tetragonal LaNiSi(110) [I41md], 5.8 Å thick film | r2SCAN | surface energy γ: 1.2 J/m²
ZrSiN2O [Cc] | HSE03 | calculated band-gap energy: 4.5 eV
C15 V2Zr [Fd-3m], neutral hydrogen interstitial defect (H_i), 24-atom simulation cell | r2SCAN | maximum host-atom displacement Δr_max: 0.107 Å
3R-MoSe2 [R3m], sheet, 4 layers | PBE0@PBE | calculated band-gap energy: 1.9 eV; vs experiment: MoSe2 (R3m): optical gap 1.54 eV (nanostructure, 1 layer, photoluminescence)